Calculated properties

cobalt zirconium phosphide CoZrP2 in P4/nmm, (100)-oriented surface, d_slab = 5.4 Å by PET-OMat-S (machine-learned potential) → surface energy 1.58 J/m2
(110)-oriented LiAsSe2 surface in C2/m, d_slab = 16.2 Å by HSE06@PBE (remark: doubtful: the cells may differ in a second way, such as a distortion that only some of them made, so their differences needn't come from the stated change) → theoretical smallest direct gap 0.711 eV; vs measured: bulk LiAsSe2 (Cc): band gap 1.11 eV (powder)
scandium gallium oxide ScGaO3 in R3c by SevenNet-l3i5+D3(BJ) (machine-learned potential) → energy of formation -2.73 eV/atom
(0001)-oriented β-silicon nitride surface, d_slab = 4.4 Å by DFT-LDA → electron affinity 4.86 eV; vs measured: Si3N4 (amorphous): electron affinity 2 eV
YAl3N4 in C2/m, (100) surface, 14.8 Å film by GGA-PBE → ionization energy 3.68 eV
FeB-type HfSi in Pnma, Ta substituting for Hf, 1 in 16 by r²SCAN → density of states within about 0.4 eV of the Fermi level 0.261 states/eV per atom
antimony arsenide (SbAs) in R3m, neutral Sb-site vacancy (V_Sb), 32-site supercell by DFT-LDA → density of states within about 0.4 eV of the Fermi level 0.305 states/eV per atom
platinum mercury silicide PtHgSi2 in P-3m1 by GGA-PBEsol → theoretical band gap 0.00 eV
GeSi2O6 in C2, neutral Ge-site vacancy (V_Ge), 36-site supercell by WC → theoretical widest gap near the Fermi level 3.480 eV, theoretical gap between filled and empty levels 0.320 eV
ordered Rb2S0.5Te0.5 in R-3m by r²SCAN → lattice constant a 5.778 Å, lattice constant c 28.30 Å
GaBP2 in P-4m2 by GGA-PBE → density 3.711 g/cm³, mean distance to the nearest neighbour 2.123 Å, mean distance from Ga to its 4 nearest neighbours 2.315 Å, mean distance from B to its 4 nearest neighbours 2.060 Å
AsNbS4 in Cm by GGA-PBEsol → density of states within about 0.2 eV of the Fermi level 0.179 states/eV per atom
matlockite-type BaFCl in P4/nmm, O at the F position (O_F), 25% O substitution by mBJ → theoretical gap between filled and empty levels 4.089 eV
SiGe in P-3m1, neutral Ge vacancy (next to 4 Ge), under -1.2% of biaxial strain in the (0001) plane, 32-atom cell, Si-rich by GGA-PBEsol → defect formation energy 1.98 eV
titanium palladium silicide TiPdSi2 in Pmn2_1, (100)-oriented surface, d_slab = 3.9 Å by GGA-PBEsol → work function 4.61 eV
tin silicide SnSi5 in Imm2, (010)-oriented surface, d_slab = 5.9 Å, hydrogen termination by GGA-PBEsol → electron affinity 3.30 eV
ordered Sn0.5Si0.5C in P6_3mc by SevenNet-l3i5 (machine-learned potential) → bulk modulus 154 GPa
lanthanum copper germanide LaCu2Ge2 in I4/mmm, (100)-oriented surface, d_slab = 4.2 Å by GGA-PBEsol → mean distance to the nearest neighbour 2.529 Å, distance between the film's outermost nuclei 2.343 Å, shortest distance between two atoms 2.406 Å
NiFe in Cccm, (001) surface, 8.7 Å film by RPBE → density of states within about 0.2 eV of the Fermi level 0.966 states/eV per atom, spin polarisation near the Fermi level -71.64 %, largest spin moment on one atom 3.078 μB
Au-Cu-Sn compound AuCu3Sn4 in P2/m, Al at the Sn position (Al_Sn) (next to 2 Au and 4 Cu), site fraction 1/16 by PET-MAD-S 1.6 (machine-learned potential) → substitution energy -0.04 eV
Pd4GeSi in C2/m by GGA-PBE (remark: doubtful: it includes the strain energy of another functional's geometry) → energy of formation -0.47 eV/atom
manganese metal (Mn) in Fm-3m, (001)-oriented surface, d_slab = 10.5 Å by GGA-PBE (remark: doubtful) → density of states within about 0.2 eV of the Fermi level 1.769 states/eV per atom
(11-20)-oriented WC-type niobium mononitride surface, d_slab = 4.4 Å by GGA-PBE → surface energy 2.91 J/m2
Sn4Ge7Si in P3m1, neutral Sn-site vacancy (V_Sn) (site 3 of 4), pure-element reservoirs, 36-atom supercell by MS2 (remark: doubtful: it includes the strain energy of another functional's geometry) → defect formation energy 2.39 eV
CuAu-ordered AlInAs2 in P-4m2 by PBE+D3 → volume 26.2 Å³/atom
Au-Cd compound AuCd, thin film exposing the (11-20) face, around 8 angstroms thick, outermost cadmium swapped out for lithium by GGA-PBE → work function 3.73 eV
manganese nickel phosphide MnNiP in P-62m, C at the P position (C_P) (next to 3 Mn and 6 Ni), site fraction 1/9 by DFT-LDA → lattice constant a 5.709 Å, lattice constant c 3.302 Å, mean distance from the doped site to its 9 nearest neighbours 2.147 Å, change in volume per atom -2.521 %
Ta-Ga compound Ta3Ga2, thin film exposing the (100) face, around 10 angstroms thick, outermost gallium swapped out for cadmium by GGA-PBEsol → work function 4.46 eV
W-Mo compound W2Mo5 in C2/m by SevenNet-l3i5 (machine-learned potential) → shear modulus (Hill average) 55.15 GPa, Young's modulus (Hill average) 155.3 GPa, Poisson's ratio (Hill average) 0.408, longitudinal speed of sound in a polycrystal 5.322 km/s, transverse speed of sound in a polycrystal 2.097 km/s, elastic Debye temperature 280.6 K
corundum-type In2O3 in R-3c, neutral H interstitial, 40-atom cell, O-rich by r2SCAN+D3(BJ)-ATM → defect formation energy 1.01 eV
titanium iron sulfide TiFeS2 in P-3m1 by SevenNet-l3i5 (machine-learned potential) → volume 14.2 Å³/atom
Ir-Pd compound IrPd in R-3m, (11-20)-oriented surface, d_slab = 5.4 Å by r²SCAN → density of states within about 0.2 eV of the Fermi level 1.444 states/eV per atom